Computed values

Calculations on Fe5Ti in P-3m1 with r²SCAN yield a net magnetic moment μ of 1.75 μB per atom. With HSE06, with r²SCAN's spin-orbit correction, we obtain for InAsSe in Pnma a calculated bandgap of the PV cell absorber of 1.24 eV. Calculations on AsSe2 in C2 with r²SCAN+rVV10 yield a cell volume per atom of 26.5 Å3/atom. With AFQMC on cohesion (against r²SCAN), we obtain for BeZnSi2N4 in I-4 an AFQMC correction to E_coh of 0.02 eV/atom. With G0W0@r²SCAN (with r²SCAN's spin-orbit coupling added), we obtain for orthorhombic Bi2SiO5 in Cmc21 a calculated smallest direct gap from G0W0 with spin-orbit coupling of 4.23 eV and a calculated difference between the direct and fundamental band gaps (G0W0+SOC) of 0.10 eV. With r²SCAN, we obtain for V3LaO9(111) surface in P21/m a surface energy of 0.44 J/m2. Calculations on Al3IrZr2(11-20) surface in R-3m with r²SCAN yield a work function φ of 4.17 eV. With r²SCAN+U, we obtain for Mn11ZnO16 in C222 a shear modulus μ of 53 GPa and an elastic modulus of 141 GPa. Calculations on Ir2ScB2(114) surface in I4/mmm with r²SCAN yield a work function φ of 4.19 eV. With HSE06, we obtain for K2Al2Sb2O7 in P-3m1 a calculated E_g of 4.52 eV. Calculations on Sn3CuHf5 in P63/mcm with r²SCAN yield a shear modulus μ of 70 GPa and an elastic modulus of 176 GPa. With r²SCAN, we obtain for Y2Ru2O7 in Fd-3m a ΔH_f of -2.46 eV/atom. Calculations on the (110) surface of Bi6Cr2O15 in Ccc2 (no spin) with r²SCAN yield a surface energy of 0.37 J/m2. With r²SCAN, we obtain for Co3Fe13 in P4/mmm a net magnetic moment μ of 2.48 μB per atom. With r²SCAN+rVV10, we obtain for wurtzite MgTe an energy of the rocksalt phase relative to this phase of 36 meV/atom. When Ga2Mo2C (P63/mmc) is measured, the bulk modulus is 139 GPa (synchrotron X-ray diffraction in a diamond anvil cell). With r²SCAN, we obtain for Ga2Mo2C in P63/mmc a K_0 of 166 GPa.